Calculated properties

Formula, Symmetry, expt., Functional, Result
Nb-doped MoS2 (10^20.3 cm⁻³) grown at 700 °C with an anion share of 0.7, -, -, HSE06 defect energies with mass action, log10 of the holes per cm³ 19.54; log10 of the solubility per cm³ 20.38; supersaturation -0.0844 eV
Al2 Th1, "P6/mmm, No. 191", volume = 23.13 Å³/atom (diffraction), r2SCAN+rVV10, volume 23.3 Å³/atom